Calculated properties

Measurements on PbTe (Fm-3m) find a volume of 33.60 Å³/atom (diffraction). GFN1-xTB (tight binding) gives rock-salt PbTe an average volume per atom of 30.2 Å³/atom.